Computed values

At the DFT (r2SCAN) level, the gadolinium ruthenium germanide Gd2Ru3Ge5 (#72) shows a volume of 18 Å³ per atom.

According to HSEsol, K2AuSb (Cmcm) has a volume of 33 Å³ per atom.

At the DFT (r2SCAN) level, the nickel gallium germanide Ni3Ga3Ge4 (#107) shows a volume of 15 Å³ per atom.

As measured, CsNaS (P4/nmm) has a volume of 30.43 Å³/atom (diffraction). According to hybrid DFT (HSE06), the cesium sodium sulfide CsNaS (#62) has a volume of 30 Å³ per atom.

According to r²SCAN+rVV10, Ca4Sb3 (I-43d) (no spin) has a volume of 30 Å³ per atom.

In the lab, FeB2 (P6/mmm) shows a volume of 8.12 Å³/atom (diffraction). At the DFT (r2SCAN) level, FeB2 (P6/mmm) shows a volume of 8 Å³ per atom.

In experiments on NaI (Fm-3m), the volume is 33.90 Å³/atom (diffraction). According to DFT-PBE, NaI (sodium iodide) (#186) has a volume of 46 Å³ per atom.

At the DFT-PBE level, ordered W0.5Mo0.5Re (#123) shows a volume of 16 Å³ per atom.

At the DFT-PBEsol level, HgFe2Se2 (I4/mmm) shows a volume of 20 Å³ per atom.

Measurements on K3SbS4 (Cmc21) find a volume of 29.12 Å³/atom (diffraction). At the DFT (r2SCAN) level, K3SbS4 (potassium thioantimonate) (#217) shows a volume of 29 Å³ per atom.

Measurements on NbF5 (C2/m) find a volume of 14.72 Å³/atom (diffraction). According to DFT (r2SCAN), NbF5 (niobium pentafluoride) (#15) has a volume of 14 Å³ per atom.

Experiment gives FeAlF5 (Immm) a volume of 11.71 Å³/atom (diffraction). At the r²SCAN+U level, the iron aluminum fluoride FeAlF5 (#15) shows a volume of 12 Å³ per atom.

At the DFT-PBE level, the barium thulium niobium oxide Ba2TmNbO6 (#87) shows a volume of 15 Å³ per atom.

According to DFT-PBE, the titanium niobium indium boride TiNbInB2 (#156) (no spin) has a volume of 13 Å³ per atom.

At the DFT (r2SCAN) level, HfOCl2F (#131) shows a volume of 24 Å³ per atom.

According to r²SCAN+rVV10, the cesium mercury telluride Cs2Hg3Te4 (#62) has a volume of 40 Å³ per atom.